First-principles data

double perovskite IrLa2NaO6 by r2SCAN+rVV10 → magnetization M 0.00 μ_B/atom
AlMn2B2 MAB phase by PBE → theoretical Eg 0.00 eV [experimental value: band gap = 0 eV (metallic, no gap)]
monoclinic MoRb2O4 by PBE → magnetization M 0.00 μ_B/atom
monoclinic Ga3FeO6 [Cm, #8] by r2SCAN+U → formation enthalpy -2.05 eV/atom